Calculated properties

- ZrRuN2 (space group P-3m1, no. 164): LDA (VWN) density of states within about 0.2 eV of the Fermi level 0.730 states/eV per atom
- ZrRuSi (space group P-62m), +2% biaxial strain in the (11-20) plane: DFT-PBEsol density of states within about 0.2 eV of the Fermi level 0.453 states/eV per atom, energy relative to the unstrained cell 13.00 meV/atom, mean in-plane stress, positive in tension 6.789 GPa
- MnS (space group P6_3/mmc, no. 194): DFT-PBEsol (remark: doubtful) density of states within about 0.2 eV of the Fermi level 0.111 states/eV per atom
- PdAu (space group R-3m, no. 166), +1% (0001) biaxial strain, out-of-plane dimension fixed: DFT-PBE density of states within about 0.2 eV of the Fermi level 0.644 states/eV per atom, mean Fermi velocity 5.106 10⁵ m/s
- Ag2In (space group P6_3/mmc, no. 194): MS2 density of states within about 0.2 eV of the Fermi level 0.222 states/eV per atom
- 1T-TiSe2: PBE+D3(BJ) density of states within about 0.2 eV of the Fermi level 0.316 states/eV per atom, mean Fermi velocity 4.185 10⁵ m/s
- GaAlNSb (space group Pmc2_1, no. 26): DFT (LDA) (remark: doubtful) density of states within about 0.2 eV of the Fermi level 0.368 states/eV per atom
- cubic perovskite KCrF3, under an applied pressure of 6 GPa: DFT-PBEsol density of states within about 0.2 eV of the Fermi level 0.168 states/eV per atom, spin polarisation near the Fermi level 100 %, largest spin moment on one atom 3.500 μB; vs expt.: KCrF3 (C2/m): ordered moment 3.34 μB (for Cr, at 10 K, by neutron diffraction, on a polycrystal)
- Zn2Si (space group Fd-3m, no. 227): DFT-PBEsol density of states within about 0.2 eV of the Fermi level 0.384 states/eV per atom
- NbWS2Te2, freestanding sheet, -1% in-plane biaxial strain: DFT-r2SCAN density of states within about 0.2 eV of the Fermi level 0.604 states/eV per atom
- Au3In3N2Bi2 (space group P4mm, no. 99): DFT-r2SCAN density of states within about 0.2 eV of the Fermi level 0.397 states/eV per atom
- TaVN2 (space group Imm2, no. 44): DFT-PBEsol density of states within about 0.2 eV of the Fermi level 0.102 states/eV per atom